According to r²SCAN+rVV10, hexagonal BP [P6$_{3}$mc] has a ρ of 2.99 g/cm³, an energy above the lowest-energy combination of other phases of -302 meV atom⁻¹ and a cohesive energy of 5.42 eV atom⁻¹. Experimentally, BP (F-43m) has a density of 2.9 g/cm³ and a cohesive energy of 5.14 eV per atom (with the zero-point energy taken out).
According to r2SCAN, trigonal Li$_{3}$Hf$_{6}$N$_{8}$ [P$\bar{3}$m1] has a magnetic moment of 0.00 μB per atom.
According to DD-r²SCANH with spin-orbit coupling, monoclinic ordered Mg$_{0.5}$Cd$_{0.5}$PS$_{3}$ [C2] has a calculated band gap of 4.17 eV.
At the the study of a defect (r²SCAN, against HSE06's band edges) level, interstitial H in Be2Si2SbAs3 [C2] shows a defect formation energy at mid-gap under the most favorable growth conditions of 1.85 eV.
At the HSE06+D3 level, tetragonal NiSnGe$_{2}$As$_{4}$ [I$\bar{4}$2m] shows an E$_{form}$ of -0.03 eV atom⁻¹.
According to r2SCAN, the (010) surface of orthorhombic Sr$_{5}$NiPd$_{2}$Zn$_{2}$ [Cmc2$_{1}$] (nonmagnetic calculation) has a work function φ of 2.22 eV.
According to r²SCAN+rVV10, orthorhombic Cs$_{2}$MgTe$_{2}$ [Pnnm] has a ρ of 3.85 g/cm³ and a cohesive energy of 2.83 eV atom⁻¹.
At the r2SCAN level, the (0001) surface of rhombohedral AgSbO$_{3}$ [R$\bar{3}$c] shows a surface energy σ of 1.05 J/m^2.
At the PBE0 level, triclinic Ba$_{23}$Sr$_{6}$CuO$_{30}$ [P1] shows an E$_{form}$ of -2.53 eV atom⁻¹.
At the HSE06 level, monoclinic Ag$_{5}$Hg$_{2}$In$_{5}$(SO$_{4}$)$_{12}$ [P2] shows an E$_{form}$ of -1.30 eV atom⁻¹.
At the r²SCAN+rVV10 level, the (010) surface of monoclinic Ag$_{2}$GeTe$_{3}$ [Cc] shows a surface energy σ of 0.47 J/m^2.
At the r2SCAN level, cubic TiVC$_{2}$ [Fd$\bar{3}$m] shows an E$_{form}$ of -0.77 eV atom⁻¹.
At the r2SCAN level, the (112) surface of tetragonal AlF$_{4}$ [I4$_{1}$/amd] shows an ionization potential of 10.12 eV.
According to r2SCAN, tetragonal Ag$_{8}$Ru$_{8}$O$_{27}$ [P$\bar{4}$m2] has a magnetic moment of 0.00 μB per atom.
At the r²SCAN+rVV10 level, orthorhombic KGe$_{3}$P$_{3}$ [Pnma] shows an E$_{form}$ of -0.25 eV atom⁻¹.
According to r2SCAN, tetragonal HoHfPt$_{6}$ [P4/mmm] has an elastic shear modulus of 95 GPa and an E of 248 GPa.
According to r²SCAN+rVV10, orthorhombic CsLiHfSe$_{3}$ [Cmcm] has an atomic volume of 26.6 Å^3/atom.
According to HSE06, rhombohedral BeB$_{2}$O$_{4}$ [R$\bar{3}$] has a calculated direct gap E$_{g}$^dir of 9.66 eV, a ρ of 3.18 g/cm³ and an energy above the lowest-energy combination of other phases of -24 meV atom⁻¹.
At the r2SCAN level, orthorhombic HfTa$_{2}$C$_{2}$ [Fddd] shows an E$_{form}$ of -0.74 eV atom⁻¹.
At the r²SCAN+rVV10 level, the (210) surface of orthorhombic Sr$_{2}$BiGaS$_{5}$ [Pnma] shows a surface energy σ of 0.49 J/m^2.
According to r²SCAN+rVV10, monoclinic In$_{2}$Se$_{3}$ [Cm] has an E$_{form}$ of -0.64 eV atom⁻¹. Experiment gives In2Se3 (R3m) a formation enthalpy of -275.8 kJ/mol (recommended value from an assessment of experiments).
According to HSE06, orthorhombic Cd$_{2}$OF$_{2}$ [Ibca] has a calculated band gap of 2.80 eV.
At the r2SCAN level, the (100) surface of orthorhombic Tb$_{3}$Pd$_{3}$Ga$_{8}$ [Imm2] shows a r2SCAN-calculated energy of nondissociative adsorption of H$_{2}$ of -0.22 eV.
At the PBEsol level, the (20$\bar{2}$1) surface of hexagonal Ac$_{3}$Mg$_{3}$Ni$_{2}$Zn [P$\bar{6}$2m] (nonmagnetic calculation) shows a surface energy σ of 0.92 J/m^2.